Calculated properties

| Compound | Space group | System | Theory | Remark | Result | observed |
|---|---|---|---|---|---|---|
| Y₃CoAl₃Si₂ (yttrium cobalt aluminum silicide) | P6̄2m | - | DFT-PBEsol | - | ΔHf -0.8 eV atom⁻¹ | - |
| ZrHg₂Sb (zirconium mercury antimonide) | I4̄m2 | - | DFT-PBEsol | - | lowest zone-center optical phonon frequency (negative if imaginary) 50.83 1/cm | - |
| WTi2IrO8 | Cmm2 | -0.75% uniaxial strain along [001] | DFT-PBEsol | - | mean density of states in a window of roughly ±0.4 eV centred on EF 0.186 states/eV per atom; strain energy 0.557 meV/atom; σ_uniaxial (tensile > 0) -1.982 GPa | - |
| Ni₆Al₅Si (nickel aluminum silicide) | Cmmm | - | DFT-HSE06 | - | volume per atom 12 Å3/atom | - |
| silver | Im3̄m | under 2 GPa pressure | PET-OMat-S (machine-learned potential) | - | volume per atom 18 Å3/atom | Ag (Fm-3m) at ambient pressure: volume = 17.06 Å³/atom (diffraction) |
| La3Ni2N6 | I4/mmm | at 3 GPa | PBEsol+DMFT | - | largest local d moment surviving at long times in the paramagnet 0.036 μ_B; largest instantaneous d-shell moment m_inst 1.106 μ_B; quasiparticle mass renormalisation 1.035 | - |
| intermetallic NiRhAl₂ | Imm2 | - | r2SCAN+rVV10 | doubtful: it includes the strain energy of another functional's geometry | ΔHf -0.6 eV atom⁻¹ | - |
| OsS₂I₁₂ | C2/m | - | r2SCAN+rVV10 | - | net spin moment 0.1 Bohr magnetons per atom | - |
| intermetallic Mn₂Au₁₀AlIn | I4/mmm | FM spin arrangement | DFT-r2SCAN | - | mean density of states in a window of roughly ±0.4 eV centred on EF 0.336 states/eV per atom; spin polarisation of the electronic states near the Fermi level -13.90 %; highest spin moment of any atom 4.359 μ_B | - |
| In₄SnSb₂Se | Ama2 | - | PET-OMAD-S (machine-learned potential) | - | transverse sound velocity vt of the polycrystalline aggregate 1.665 km s⁻¹; θD^el 172.4 K | - |
| RbVN₂ (rubidium vanadium nitride) | Fd3̄m | - | DFT-PBEsol | - | volume per atom 17 Å3/atom | - |
| TiGeO₄ | P4̄m2 | - | DFT-r2SCAN | doubtful | ΔHf -2.4 eV atom⁻¹ | - |
| HfTe2 | P63mc | -0.8% biaxial strain in the (0001) plane | mBEEF | - | mean density of states in a window of roughly ±0.2 eV centred on EF 0.234 states/eV per atom | - |
| bismuth oxytelluride | I4/mmm | uniaxial ε_[110] = +1%, ε⊥ = 0 | DFT-HSE06 | - | theoretical lowest direct band-gap energy E_dir 1.612 eV | - |
| K₂NaYCl₆ (potassium sodium yttrium chloride) | R3̄ | -1.5% (0001) biaxial strain | DFT-HSE06 | - | theoretical lowest direct band-gap energy E_dir 6.822 eV; median optical transition energy 11.21 eV; strain energy 1.694 meV/atom; mean in-plane normal stress in the tension-positive convention -0.540 GPa | - |
| PbZnSSe | P2/m | - | OFR2 | doubtful: it includes the strain energy of another functional's geometry | ΔHf -0.4 eV atom⁻¹ | - |
| uranium sesquinitride | P3̄m1 | - | DFT (LDA) | without LO-TO splitting | highest phonon wavenumber at q = 0 (without LO–TO splitting) 473 1/cm | - |
| KYHfTiO₆ | F4̄3m | - | DFT-HSE06 | doubtful | harmonic average of the effective mass of holes over crystal directions 1.144 m₀ | - |
| ScInGaAlAs₄ | Pm | under 2 GPa pressure | AM05 | - | electron effective mass m* 0.11 m₀ | - |
| intermetallic Au₇In₂Ga₂ | C2/m | -1.5% (001) biaxial strain | DFT-HSE06 | - | volume per atom 20 Å3/atom | - |
| intermetallic TaRuCo | P6₃/mmc | - | PET-OMat-S (machine-learned potential) | - | volume per atom 14 Å3/atom | - |
| SrWF6 | P312 | - | BEEF-vdW | - | ΔHf -3.0 eV atom⁻¹ | - |
| germanium diselenide | Fdd2 | +2.4% (100) biaxial strain | DFT (LDA) | - | theoretical lowest direct band-gap energy E_dir 1.521 eV | unstrained GeSe2 (P21/c): band gap = 2.5 eV (crystalline) |
| HfTa₃Nb₃C₇ (hafnium tantalum niobium carbide) | R3m | under 7.5 GPa pressure | DFT-r2SCAN | - | lattice parameter a 3.155 Å; lattice parameter c 54.09 Å; D_calc 11.58 g/cm^3; average nearest-neighbor distance ⟨dNN⟩ 2.220 Å; minimum first-shell coordination distance d_min of Ta 2.207 Å; maximum distance from Ta to its first-shell neighbors 2.230 Å | - |